Simulation summary

triclinic Ni6Au2Sn4BiSb (space group #1) / DFT-HSE06 / theoretical Eg: 0.00 eV
orthorhombic Sr2Ni2Al (space group #71) / BEEF-vdW / theoretical Eg: 0.00 eV
monoclinic ordered InSe1.25S0.75 (space group #8), ordering with Cm symmetry, 44% of pairs unlike / HSE06+D3 / theoretical Eg: 1.02 eV
TiB (space group Pnma), +3% uniaxial strain along [100] / r²SCAN+rVV10 / theoretical Eg: 0.00 eV; vs expt.: unstrained TiB (Pnma): band gap = 0 eV (a metal, no gap)
Al4Ni3Ag (space group P-4m2), -0.8% uniaxial strain along [001] / DFT-HSE06 / theoretical Eg: 0.00 eV
trigonal LaHfPO6 (space group #149), lattice parameters set to LaHfSbO6 values / DFT-HSE06 / theoretical Eg: 4.32 eV
La2Pt8NiPd (space group P63/mmc) / HISS / theoretical Eg: 0.00 eV
tetragonal ordered Si0.5Ge0.5S2 (space group #82), -1% (100) biaxial strain / DFT-HSE06 / theoretical Eg: 3.69 eV
cubic Ag7Ge (space group #225) / DFT-PBEsol / theoretical Eg: 0.00 eV
orthorhombic Gd4SnPTe2 (space group #65), ordering with P2/m symmetry, 62% of pairs unlike / DFT-r2SCAN / theoretical Eg: 0.00 eV
PTe (space group Cmcm) / DFT-HSE06 / theoretical Eg: 0.00 eV
rhombohedral N (space group #167), [1-100], [11-20] shear strain component = +1.2% / HSE06+D3(BJ) / theoretical Eg: 9.38 eV; vs expt.: N2 (Pa-3): optical gap = 8.5 eV (film, 6 K, VUV absorption)
tetragonal Y2CuZn4Ga3 (space group #115), +2% (100) biaxial strain / r²SCAN+SOC / theoretical Eg: 0.00 eV
monoclinic NbMoCr3C2 (space group #8), [001] axis strained by +2%, remaining dimensions unchanged / DFT-HSE06 / theoretical Eg: 0.00 eV
MnFe6Ge6 (space group P6/mmm), -2% uniaxial strain along [11-20] / PBEsol+DMFT / theoretical Eg: 0.00 eV
rhombohedral Sn4Te3SeH4I4 (space group #160) / rVV10 (remark: doubtful: the gap is so narrow that the bands may be crossed or inverted) / theoretical Eg: 0.10 eV